Simulation summary

Q: What does rigid-ion Morse (force field) give for BaAl2SnO6 (P4/mmm) (at 8 GPa)?
A: The atomic volume is 10.3 A^3/atom.

Task: estimate the rVV10 result for C4H7BrClNS2 (Cc).
Answer: atomic volume 12.8 A^3/atom

Task: estimate the BEEF-vdW result for LiOsF6 (R-3).
Answer: atomic volume 13.6 A^3/atom

Task: estimate the r2SCAN0 result for Mg3Al2Se6 (R3).
Answer: atomic volume 26.1 A^3/atom

Q: What does DFT-r2SCAN give for MgH2 (Fm-3m)?
A: The atomic volume is 8.7 A^3/atom.
Measurements on MgH2 (P42/mnm) find a volume of 10.27 Å³/atom (diffraction).

Task: estimate the TM result for MgAu2Al (Fm-3m).
Answer: atomic volume 16.4 A^3/atom

Task: estimate the DFT-HSE06 result for Na4Cu2I5Cl (C2/m).
Answer: atomic volume 29.5 A^3/atom

Q: What does DFT (LDA) give for Cu2TiN2 (P-3m1)?
A: The atomic volume is 9.7 A^3/atom.

Q: What does DFT (LDA) give for MgPb3Sn2Se6 (P3m1) (-2% uniaxial strain along [11-20])?
A: The atomic volume is 25.3 A^3/atom.

Q: What does PET-OMat-S (machine-learned potential) give for Cd2Hg2SeTe3 (Ima2)?
A: The atomic volume is 35.1 A^3/atom.

Task: estimate the optPBE-vdW result for SrMnIrAs2 (F222) (uniaxial strain ε = -0.8% along [001]).
Answer: atomic volume 20.3 A^3/atom

Task: estimate the DFT-r2SCAN result for BaMgNi5P2 (P4/mmm).
Answer: atomic volume 15.5 A^3/atom

Task: estimate the DFT-HSE06 result for Fe3Co4Sn2 (P-3m1).
Answer: atomic volume 13.6 A^3/atom

Task: estimate the CHGNet 0.3.0 (machine-learned potential) result for Tl3SeO4F (I4/mcm) (uniaxial strain ε = +2.4% along [001]).
Answer: atomic volume 20.3 A^3/atom

Q: What does DFT-r2SCAN give for SrLa2Te2F4 (I4/mmm) (uniaxial strain ε = -1% along [001])?
A: The atomic volume is 21.1 A^3/atom.

Task: estimate the DFT-r2SCAN result for CaFeOTe (P21/m) (+2% biaxial strain in the (001) plane).
Answer: atomic volume 21.2 A^3/atom

Task: estimate the GFN1-xTB (tight binding) result for Al4SbAs3 (Amm2).
Answer: atomic volume 22.6 A^3/atom

Q: What does DFT-HSE06 give for Co2NiAg (P21/m) (remark: doubtful: the cell isn't fully relaxed)?
A: The atomic volume is 13.8 A^3/atom.

Task: estimate the DFT-PBEsol result for YSn2 (I41/amd).
Answer: atomic volume 27.7 A^3/atom

Q: What does PET-MAD-S 1.6 (machine-learned potential) give for Ta3Ir2PdGaAl2 (Amm2)?
A: The atomic volume is 15.5 A^3/atom.

Q: What does DFT (LDA) give for BaAlBr6 (Fm-3m) (at 1.5 GPa)?
A: The atomic volume is 40.0 A^3/atom.

Task: estimate the PET-OMat-S (machine-learned potential) result for UFe4Si4 (I4/m) (remark: not the ground state).
Answer: atomic volume 13.8 A^3/atom

Task: estimate the vdW-DF3-opt2 result for alpha-Ta2C (P-3m1).
Answer: atomic volume 13.8 A^3/atom
Experimentally, it has a volume of 13.77 Å³/atom (293 K, diffraction).

Q: What does HSE06+D3 give for CB4Cl6O (R3m)?
A: The atomic volume is 23.0 A^3/atom.
In experiments on it, the volume is 22.69 Å³/atom (292 K, diffraction).

Q: What does DFT-PBEsol give for Mg2ScCd (I4/mmm)?
A: The atomic volume is 21.4 A^3/atom.

Q: What does DFT-PBEsol give for Ni2SiO4 spinel (at 10 GPa)?
A: The atomic volume is 8.8 A^3/atom.
Experimentally, Ni2SiO4 (Fd-3m) at ambient pressure has a volume of 9.30 Å³/atom (296 K, diffraction).

Task: estimate the EAM (force field) result for PdCoPt2 (P4/mmm).
Answer: atomic volume 13.9 A^3/atom

Q: What does PET-OMat-S+D3(BJ) (machine-learned potential) give for SNF (P-421c) (at 3 GPa)?
A: The atomic volume is 12.8 A^3/atom.

Q: What does r2SCAN+rVV10 give for SrGe2P2 (R-3m) (+1.5% uniaxial strain along [0001])?
A: The atomic volume is 22.0 A^3/atom.

Q: What does DFT-HSE06 give for MoB (I41/amd)?
A: The atomic volume is 10.1 A^3/atom.
As measured, it has a volume of 10.23 Å³/atom (diffraction).

Task: estimate the DFT-r2SCAN result for V4N (Pm-3m) (+1% biaxial strain parallel to (110)).
Answer: atomic volume 11.9 A^3/atom

Q: What does HISS give for MgTi4N5 (Immm)?
A: The atomic volume is 9.3 A^3/atom.